DFT results

Nb6NiPt in Pm-3 was studied in PBEsol, where its mean atomic volume equals 16.4 Å^3/atom. Within r2SCAN, Al4CoCu2 in P4/mmm is found to have a mean atomic volume of 13.6 Å^3/atom. Within LDA, Ir3MnNb2 in Cmmm (120° magnetic spiral) (remark: doubtful) is found to have a mean atomic volume of 14.2 Å^3/atom. Within r2SCAN, CdCsH3 in Pm-3m is found to have a mean atomic volume of 15.9 Å^3/atom. Within PET-OMat-S (machine-learned potential), CoGaMn4 in C2/m is found to have a mean atomic volume of 11.8 Å^3/atom. Within mBEEF, Al3CuNiPtZr3 in P-6 is found to have a mean atomic volume of 16.5 Å^3/atom. Within SevenNet-0 (machine-learned potential), Co4FeNi2 in R3m (-1% (0001) biaxial strain) is found to have a mean atomic volume of 10.3 Å^3/atom. CSe2 in Pnma was studied in HSE06+D3, where its mean atomic volume equals 33.3 Å^3/atom. Within r2SCAN, gamma-FeSi2 is found to have a mean atomic volume of 12.7 Å^3/atom. Experiment gives FeSi2 (P4/mmm) a volume of 12.88 Å³/atom (diffraction). As3SbTe6 in P21/m (+3.6% (001) biaxial strain) was studied in r2SCAN, where its mean atomic volume equals 33.4 Å^3/atom. CsKInBi in R3m was studied in HSE12, where its mean atomic volume equals 45.0 Å^3/atom. CSc2 in P-3m1 was studied in LDA, where its mean atomic volume equals 17.0 Å^3/atom.